TiGeSi, thin (010)-oriented layer, film thickness ~9 Å, plane indexed on the ordered lattice / GGA-PBEsol / electron work function 3.9 eV
AlIn$_2$N$_3$ in Cmc2$_1$, #36 / GGA-PBE / unit cell dimension a 3.405 angstrom / lattice parameter b 17.93 angstrom / lattice constant c 5.517 angstrom
Sr4Sc2TaNbO12 in I4/mmm / GGA-PBEsol / atomic volume 13 Å³/atom
SnPbNF in Pmm2, #25, 2D form, 2-layer-thick film / rev-vdW-DF2 / cleavage energy E$_{cl}$ 0.7 J/m2
In3GaAl2N6 in P3m1, C substituting for N (site 4 of 6), 1 in 18 / GGA-PBE / calculated E$_{gap}$ (HOMO-LUMO) 0.000 eV
VTiSi$_4$ in F222, #22 / PET-MAD-S 1.6 (machine-learned potential) / incompressibility 152 GPa
BiLuLi$_2$S$_4$ in C2/m, #12 / GGA-PBEsol (remark: without LO-TO splitting) / ω$_{max}$(Γ) 281 cm-1
Pb$_2$SSe(100) in Pmn2$_1$, #31, d$_{slab}$ = 4.3 Å / HSE06 / calculated minimum direct band gap 2.386 eV; vs experiment: bulk PbS0.5Se0.5 (alloy, Fm-3m): band gap 0.33 eV (300 K)